DFT results

magnesium scandium sulfide in R-3m, at the lattice parameters of MgAl<sub>2</sub>S<sub>4</sub> / r2SCAN+rVV10 / calculated band gap: 1.70 eV [experiment: unstrained MgSc2S4 (Fd-3m): band gap = 3.0 eV (powder, 300 K, optical)]
ZnCdHg<sub>3</sub>S<sub>2</sub>Te<sub>3</sub> in Pm / HSE06 hybrid DFT / calculated band gap: 0.00 eV
Ag<sub>3</sub>AlGa<sub>2</sub>S<sub>6</sub> in P31c, ε_[11-20] = +0.8%, uniaxial / B1WC / calculated band gap: 2.10 eV
SrPtCl<sub>6</sub> in R-3m / HSE06+D3 (remark: doubtful: it relaxed to a cell whose proportions differ from the given one's by over 8%) / calculated band gap: 3.12 eV
Li2Ge2S3 in C2/m, on the lattice of Li2Ge2Se3 / HSE06 hybrid DFT / calculated band gap: 1.60 eV
CdIr<sub>2</sub>Ga<sub>2</sub> in P4/mbm / HSE06 hybrid DFT / calculated band gap: 0.00 eV
Ge<sub>2</sub>Hg<sub>2</sub>S<sub>3</sub>Te in Cm / r2SCAN meta-GGA / calculated band gap: 0.00 eV
SnGeSi<sub>2</sub>O<sub>8</sub> in Pm / evGW0@PBEsol / calculated band gap: 4.96 eV
lithium hexafluorohafnate in P-31m / r2SCAN+SOC / calculated band gap: 8.23 eV
TaNb2PO10 in Cm, at 8 GPa / DFT (PBEsol) / calculated band gap: 2.35 eV
Sc<sub>3</sub>InAlN<sub>5</sub> in R3m, under an applied pressure of 2 GPa / r2SCAN meta-GGA / calculated band gap: 1.27 eV
SrNiP6 in C2/m / WC / calculated band gap: 0.00 eV
Ta<sub>6</sub>PdPt in Pm-3 / revTPSS / calculated band gap: 0.00 eV
Sc8BiSbTe6 in Fmm2, +2% uniaxial strain along [010] / r2SCAN+SOC / calculated band gap: 0.00 eV
Ti<sub>2</sub>VPtN in P4/mmm, (110) plane strained biaxially by -1.5%, remaining dimensions unchanged / OFR2 / calculated band gap: 0.00 eV
V<sub>2</sub>Al in I4/mcm / HSEsol / calculated band gap: 0.00 eV
In3AuAl3Ge2 in P-62m, +1.2% biaxial strain in the (10-10) plane / r2SCAN meta-GGA / calculated band gap: 0.00 eV
HgGaCl<sub>4</sub> in P-1, uniaxial strain ∥ [100]: +2.4%, transverse dimensions constant / HSE06+D3 / calculated band gap: 3.96 eV
B1 cadmium monoxide, ε_[001] = +0.75%, uniaxial / HSE03 / calculated band gap: 0.62 eV [experiment: unstrained CdO (Fm-3m): optical gap = 2.5 eV (direct)]
BaCdCu<sub>2</sub>P<sub>2</sub> in P-3m1 / HSE03 / calculated band gap: 0.00 eV
Mn2CuNiSe4 in P-42m / r2SCAN meta-GGA (remark: doubtful) / calculated band gap: 0.00 eV
Al<sub>4</sub>SiC<sub>4</sub> in P6<sub>3</sub>mc, (0001) plane strained biaxially by -1% / HSE06 hybrid DFT / calculated band gap: 1.93 eV [experiment: unstrained Al4SiC4 (hexagonal wurtzite-type Al4SiC4, P63mc): band gap = 2.5 eV (phase modulated spectroscopic ellipsometry)]
LuPt3Ge in P4mm / HSE12s / calculated band gap: 0.00 eV
K<sub>3</sub>TaSeTe<sub>3</sub> in Cm, 50% unlike-species pairs, Cm ordering / HSE06 hybrid DFT / calculated band gap: 2.05 eV
HfTi3Si2Ge2 in Pm, +1% uniaxial strain along [001] / DFT (PBEsol) / calculated band gap: 0.00 eV
C<sub>16</sub>H<sub>16</sub>N<sub>2</sub>S<sub>4</sub> in P-1 / optB88-vdW / calculated band gap: 1.87 eV
Ge2Sb2Se5 in P-3m1 / HSE06 hybrid DFT / calculated band gap: 0.00 eV
YScTa<sub>2</sub>O<sub>8</sub> in I-4 / r2SCAN meta-GGA / calculated band gap: 4.38 eV
Au3AgIn3Sb2 in I-4m2, -3% biaxial strain in the (110) plane / HSE06 hybrid DFT / calculated band gap: 0.00 eV
LaAu<sub>2</sub>Li<sub>2</sub> in I4/mmm, (001) plane strained biaxially by -1.6% / HISS+SOC / calculated band gap: 0.00 eV
MgLuCu<sub>2</sub> in Fm-3m / HISS / calculated band gap: 0.00 eV
SnGeSTe in Pm / DFT-LDA / calculated band gap: 0.36 eV